Calculated properties

Calculations on Sb1 Sc4 Te4 (C2/m) (-1% uniaxial deformation along [001]) with HSE06 yield a DOS within ~0.2 eV of EF of 0.255 states/eV per atom, an energy difference ΔE with respect to the unstrained lattice of 0.536 meV atom⁻¹ and a tension-positive uniaxial stress of -0.637 GPa.
Calculations on dicalcium stannate (Ca2SnO4) (Fddd) with MACE-MPA-0 (machine-learned potential) yield an average volume per atom of 15.9 Å³/atom. As measured, Ca2SnO4 (Pbam) has a volume of 13.02 Å³/atom (diffraction).
With PET-OMat-S (machine-learned potential), we obtain for Al5 As4 B2 Bi3 (R3m) an elastic constant C44 of 29.13 GPa, a ν_VRH of 0.297, a longitudinal wave velocity of the polycrystalline aggregate of 4.251 km s⁻¹, a transverse elastic wave velocity in the polycrystal of 2.283 km s⁻¹ and a θD^el of 261.6 K.
With r2SCAN+D3(BJ), we obtain for S (P42/mnm) (at 4 GPa) an average volume per atom of 19.9 Å³/atom. In the lab, S (Fddd) at ambient pressure shows a volume of 25.76 Å³/atom (298 K, diffraction).
With HSE06, we obtain for titanium monosulphide (TiS) (P-6m2) (under 8 GPa) a theoretical E_gap of 0.00 eV.
With PBEsol, we obtain for Al3 Ru4 Ta1 (Cmmm) (remark: doubtful) a DOS within ~0.4 eV of EF of 0.531 states/eV per atom.
With r2SCAN, we obtain for Mo5Pt3Ni2 (Cm) (at 10 GPa) a lattice parameter a of 10.11 Å, a b of 2.662 Å, a cell length c of 10.37 Å, a ρ_calc of 14.10 g/cm3, a mean nearest-neighbour distance of 2.605 Å and an average Pt-site bond length (12 nearest neighbors) of 2.710 Å.
With r2SCAN+D3(BJ)-ATM, we obtain for C3H12AlN (R3m) (under 3 GPa) a theoretical minimum direct band gap of 5.985 eV.
Calculations on magnesium gallium oxide (MgGa2O4) (Pnma) (+3.38% shear deformation between [100] and [010]) with PBEsol yield a theoretical minimum direct band gap of 3.034 eV.
Calculations on Ba2 F6 Fe1 (I4/mmm) with MACE-MPA-0 (machine-learned potential) (remark: doubtful: it relaxed to a cell whose proportions differ from the given one's by over 8%) yield a min. optical phonon freq. at Γ (imag. as negative) of 41.03 1/cm.
Calculations on cubic Laves phase PuPt2 with HISS yield a spin polarization near EF of 64.98 % and a maximum local spin moment of 5.024 μ_B.
With HSE06, we obtain for Cr7 Ge1 (Pm-3) an average volume per atom of 11.4 Å³/atom.
With r2SCAN, we obtain for Zn2HgSSe2 (Cmc21) a theoretical minimum direct band gap of 1.104 eV.
Calculations on β-BBO (barium metaborate) with PBEsol yield an average volume per atom of 13.6 Å³/atom. In the lab, BaB2O4 (R3c) shows a volume of 13.70 Å³/atom (153 K, diffraction).
Calculations on Hf4 Ru3 Zn1 (P4/mmm) (under 8 GPa) with HSE06 yield a theoretical E_gap of 0.00 eV.
With PET-OMat-S (machine-learned potential), we obtain for Ni3 Pd1 Pt4 (I4/mmm) an average volume per atom of 13.9 Å³/atom.